Calculated properties

Calculations on InS6Sc3 in R3 with HSE06 yield a calculated direct gap Eg^dir of 2.83 eV and a calculated band gap including spin-orbit coupling of 2.37 eV.

Calculations on an interstitial Zn atom (Zn_i) in yttrium ruthenate in Fd-3m with r2SCAN yield a V(host + one Zn atom) − V(host) of 12.7 Å3 and a change in total magnetic moment of the cell on adding one Zn atom of 0.00 μB.

With r2SCAN, we obtain for the (201) surface of Y2In in Pnma a work function Φ of 3.18 eV.

With r2SCAN+U ΔSCF, scaled to measurement, we obtain for fresnoite-type O8Si2Sr2Ti a predicted lowest Ce³⁺ 4f → 5d excitation energy of 3.62 eV.

With r2SCAN+rVV10, we obtain for Ba2LiZn16 in R3m a calculated Eg of 0.00 eV.

Calculations on GaS3Y in Cmcm with r2SCAN+rVV10 yield a bulk modulus B0 of 77 GPa.

Calculations on the (13-3) surface plane of Hg2MgTe3 in Cc with r2SCAN yield a surface energy of 0.22 J m-2.

With r2SCAN, we obtain for N2Zr5 in C2/c an average volume per atom of 17.4 Å3/atom.

Measurements on YbNiSb (F-43m) find a volume of 20.23 Å³/atom (diffraction). With r2SCAN+rVV10, we obtain for YbNiSb in F-43m an average volume per atom of 20.7 Å3/atom.

With r2SCAN+U, we obtain for Ba8Ca8CrMo7F56 in P1 a ρ of 4.45 g/cc and a signed distance to the hull of all other phases (positive above) of 28 meV/atom.

With r2SCAN, we obtain for the (10-1) surface plane of Ge15HfSe8Te8 in P1 a surface energy of 0.19 J m-2.

Calculations on Cu2HgSe4Si in Pmn21 with r2SCAN yield a modulus of rigidity (G) of 26 GPa and an elastic modulus of 68 GPa.

With r2SCAN+rVV10, we obtain for a neutral missing Sn atom (V_Sn) in PdSSn in P213 (Sn-rich) an E_f of 3.51 eV.

Calculations on AsNiO3 in P1 with r2SCAN+U+rVV10 yield a bulk modulus B0 of 105 GPa.

Calculations on B2HgO6Ti in R-3 with r2SCAN yield an average volume per atom of 10.4 Å3/atom.

With r2SCAN+rVV10, we obtain for AgLaSb2 in P4/nmm a ρ of 7.70 g/cc, a signed distance to the hull of all other phases (positive above) of -63 meV/atom, an E_coh per atom of 4.11 eV per atom and a total DOS at the Fermi energy of 0.17 per eV per atom.